Simulation summary

Formula & Space group & Case & Functional & Remark & Result & measured \\
\hline
LiHg$_{2}$AlSe$_{4}$ & I-4 & - & HSE06 & - & computed largest energy gap near the Fermi level 1.933 eV; computed highest occupied to lowest unoccupied eigenvalue gap 1.933 eV & - \\
stannite Cu$_{2}$ZnSnS$_{4}$ & - & - & revPBE0 & - & computed largest energy gap near the Fermi level 1.984 eV; computed highest occupied to lowest unoccupied eigenvalue gap 1.984 eV & - \\
Ag$_{2}$CdGeS$_{4}$ & I-42m & neutral S-site vacancy (V$_\text{S}$), 32-atom cell & HSE06 & - & computed largest energy gap near the Fermi level 1.830 eV; computed highest occupied to lowest unoccupied eigenvalue gap 1.830 eV & undoped Ag2CdGeS4 (orthorhombic, Pna2_1, Pna21): band gap 2.32 eV \\
K2NiF4-type Ca$_{2}$SiO$_{4}$ & - & O-site Se (Se$_\text{O}$) (next to 2 Si), 2.78% Se & HSE06 & - & computed largest energy gap near the Fermi level 5.182 eV; computed highest occupied to lowest unoccupied eigenvalue gap 5.182 eV & - \\
Ba2MgBi2 & C2/c & Au substituting for Mg, 1 in 6 & HSE06 & - & computed largest energy gap near the Fermi level 0.871 eV; computed highest occupied to lowest unoccupied eigenvalue gap 0.000 eV & - \\
beta-Ge$_{3}$N$_{4}$ & P6$_{3}$/m & Ge-site Se (Se$_\text{Ge}$), 1 in 18 & CAM-B3LYP & - & computed largest energy gap near the Fermi level 5.187 eV; computed highest occupied to lowest unoccupied eigenvalue gap 5.187 eV & - \\
LiHFeAsO$_{5}$ & P-1 & Li-site Cd (Cd$_\text{Li}$), 1 in 4 & PBEsol & not the ground state & computed largest energy gap near the Fermi level 0.211 eV; computed highest occupied to lowest unoccupied eigenvalue gap 0.000 eV & - \\
Ga6AlSb7 & P1 & neutral Ga vacancy (site 4 of 6), 28-atom cell & HSE06 & - & computed largest energy gap near the Fermi level 0.620 eV; computed highest occupied to lowest unoccupied eigenvalue gap 0.000 eV & - \\
LuAlNb$_{2}$O$_{8}$ & P1 & - & HSE06 & - & computed largest energy gap near the Fermi level 4.905 eV; computed highest occupied to lowest unoccupied eigenvalue gap 4.905 eV & - \\
BaNiO2 & #63 & point defect Ir(Ni), 25% Ir doping & vdW-DF & - & computed largest energy gap near the Fermi level 0.228 eV; computed highest occupied to lowest unoccupied eigenvalue gap 0.000 eV & - \\
YSc$_{2}$AlN$_{4}$ & C2/m & - & HSE06 & - & computed largest energy gap near the Fermi level 1.388 eV; computed highest occupied to lowest unoccupied eigenvalue gap 1.388 eV & - \\
LiCu$_{2}$TaSe$_{4}$ & P-42m & Se-site As (As$_\text{Se}$), 1 in 16 & LDA & - & computed largest energy gap near the Fermi level 1.409 eV; computed highest occupied to lowest unoccupied eigenvalue gap 0.000 eV & - \\
BaO$_{6}$Cl$_{2}$ & Fdd2 & O-site N (N$_\text{O}$) (site 2 of 3), 1 in 24 & DD-r2SCANH & doubtful & computed largest energy gap near the Fermi level 5.781 eV & - \\
InAl5As5Sb & Cm & neutral H interstitial, 36-atom cell & r2SCAN & - & computed largest energy gap near the Fermi level 1.382 eV; computed highest occupied to lowest unoccupied eigenvalue gap 0.000 eV & - \\
HgBeS2 & I-42d & beryllium-site silver, 1 in 8 & r2SCAN & - & computed largest energy gap near the Fermi level 1.403 eV; computed highest occupied to lowest unoccupied eigenvalue gap 0.000 eV & - \\
Na$_{2}$Pb$_{2}$S$_{3}$ & P-1 & Pb-site Sn (Sn$_\text{Pb}$), 1 in 10 & r2SCAN & - & computed largest energy gap near the Fermi level 1.388 eV; computed highest occupied to lowest unoccupied eigenvalue gap 1.388 eV & - \\
CaFAt & - & Ca-site Lu (Lu$_\text{Ca}$) in a sheet, 1 in 8 & HSE06 & - & computed largest energy gap near the Fermi level 3.257 eV; computed highest occupied to lowest unoccupied eigenvalue gap 0.366 eV; M$_{tot}$ per cell 1 μ_B; highest spin moment of any atom 0.271 μ_B & - \\
W$_{2}$S$_{3}$Te & - & S-site Se (Se$_\text{S}$) (site 2 of 3) in a sheet, 16.7% Se & HISS & doubtful: the k-mesh, or the interpolation on it, may be too coarse & computed largest energy gap near the Fermi level 2.173 eV; computed highest occupied to lowest unoccupied eigenvalue gap 2.173 eV & - \\
MgSc$_{2}$GeO$_{6}$ & R3 & Sc-site Y (Y$_\text{Sc}$) (site 1 of 2), 1 in 14 & GW (G₀W₀@r2SCAN) & - & computed largest energy gap near the Fermi level 6.870 eV; computed highest occupied to lowest unoccupied eigenvalue gap 6.870 eV & - \\
Au4FBr3 & Cmm2 & neutral Au vacancy (next to 1 F), 32-atom cell & HSE06+D3(BJ) & doubtful: the run may have ended in a false, metastable or unconverged electronic or spin state & computed largest energy gap near the Fermi level 1.989 eV; computed highest occupied to lowest unoccupied eigenvalue gap 0.000 eV & - \\
CaSeO$_{3}$ & P2$_{1}$/c & O-site P (P$_\text{O}$) (site 2 of 3), 1 in 24 & DSH & doubtful & computed largest energy gap near the Fermi level 3.643 eV & - \\
GaAlSb2 & P-4m2 & - & HSE06 & - & computed largest energy gap near the Fermi level 1.292 eV; computed highest occupied to lowest unoccupied eigenvalue gap 1.292 eV & - \\
Ag$_{2}$HgBr$_{4}$ & I-42m & - & DD-RSH-CAM & - & computed largest energy gap near the Fermi level 3.867 eV; computed highest occupied to lowest unoccupied eigenvalue gap 3.867 eV & - \\
HfPt2S3Se3 & - & Te substituting for S (site 2 of 3) in a sheet, 1 in 9 & LDA & - & computed largest energy gap near the Fermi level 0.716 eV; computed highest occupied to lowest unoccupied eigenvalue gap 0.716 eV & - \\
Mg$_{2}$Cd$_{4}$SeTe$_{5}$ & Pmm2 & - & r2SCAN & - & computed largest energy gap near the Fermi level 1.578 eV; computed highest occupied to lowest unoccupied eigenvalue gap 1.578 eV & - \\
beta-HgB$_{4}$O$_{7}$ & - & - & HSE06 & - & computed largest energy gap near the Fermi level 4.221 eV; computed highest occupied to lowest unoccupied eigenvalue gap 3.557 eV & - \\
Ga$_{5}$Al$_{2}$As$_{6}$Sb & R3m & neutral Ga-site vacancy (V$_\text{Ga}$) (site 4 of 5), 42-atom cell & HSE06 & - & computed largest energy gap near the Fermi level 0.206 eV; computed highest occupied to lowest unoccupied eigenvalue gap 0.000 eV; highest spin moment of any atom 0.296 μ_B & - \\
ZnInGeN$_{3}$ & P2$_{1}$ & Ge-site Al (Al$_\text{Ge}$), 1 in 6 & TM & - & computed largest energy gap near the Fermi level 0.970 eV; computed highest occupied to lowest unoccupied eigenvalue gap 0.000 eV & - \\
MgB$_{4}$ & Pnma & - & RS-DDH & - & computed largest energy gap near the Fermi level 0.740 eV; computed highest occupied to lowest unoccupied eigenvalue gap 0.740 eV & - \\
PtS$_{2}$ & Fd-3m & - & GW (G₀W₀@r2SCAN) & - & computed largest energy gap near the Fermi level 2.075 eV; computed highest occupied to lowest unoccupied eigenvalue gap 2.075 eV & PtS2 (P-3m1): band gap 0.7 eV (powder, quoted from Hulliger) \\
KNa$_{2}$ScBr$_{6}$ & R3 & neutral Br-site vacancy (V$_\text{Br}$) (next to 1 Sc), 40-atom cell & HSE06 & - & computed largest energy gap near the Fermi level 4.095 eV; computed highest occupied to lowest unoccupied eigenvalue gap 0.166 eV; M$_{tot}$ per cell 1 μ_B; highest spin moment of any atom 0.503 μ_B & - \\
Cd3SeTe2 & Cm & neutral Se vacancy (site 2 of 2), 36-atom cell & HISS & - & computed largest energy gap near the Fermi level 2.072 eV; computed highest occupied to lowest unoccupied eigenvalue gap 2.072 eV & - \\